First-principles data

r²SCAN+rVV10 gives tetragonal YCoAl$_{5}$ intermetallic (P4/mmm) a volume per atom of 17.0 A^3/atom.

HSE06 predicts that orthorhombic ordered Ta$_{0.25}$Nb$_{0.75}$Mo (Pmmm) has a volume per atom of 16.5 A^3/atom.

PBEsol gives triclinic RbAsCl$_{3}$F (P1) (-1.5% biaxial strain in the (001) plane) (remark: doubtful) a volume per atom of 29.6 A^3/atom.

HSE06 predicts that tetragonal cesium sodium mercury oxide CsNaHgO$_{2}$ (I4mm) has a volume per atom of 24.8 A^3/atom.

WC predicts that ZnInGaSe3Te (P1) has a volume per atom of 27.2 A^3/atom.

MACE-MPA-0 (machine-learned potential) predicts that Ac4N2O3 (C2/m) has a volume per atom of 22.0 A^3/atom.

PBEsol gives Pd3Au (I4/mmm) (at 2 GPa) a volume per atom of 15.0 A^3/atom.

r²SCAN predicts that monoclinic LiVO$_{3}$ (lithium metavanadate) (Cm) has a volume per atom of 15.2 A^3/atom.

PET-OMAD-S (machine-learned potential) predicts that Ga3AlP3Sb (Amm2) has a volume per atom of 22.2 A^3/atom.

PET-OMat-S (machine-learned potential) predicts that orthorhombic nickel sulfide Ni$_{3}$S (Cmcm) (+3% biaxial strain in the (001) plane) has a volume per atom of 11.9 A^3/atom.

PET-MAD-S 1.6 (machine-learned potential) gives 8H-carborundum (P6$_{3}$mc) (-1.5% uniaxial strain along [0001]) a volume per atom of 10.2 A^3/atom. As measured, unstrained SiC (8-layer polytype, P63mc) has a volume of 10.34 Å³/atom (diffraction).

PET-OMat-S (machine-learned potential) predicts that monoclinic Sn$_{2}$GePb$_{5}$ (Pm) (+1.5% biaxial strain in the (001) plane) has a volume per atom of 39.9 A^3/atom.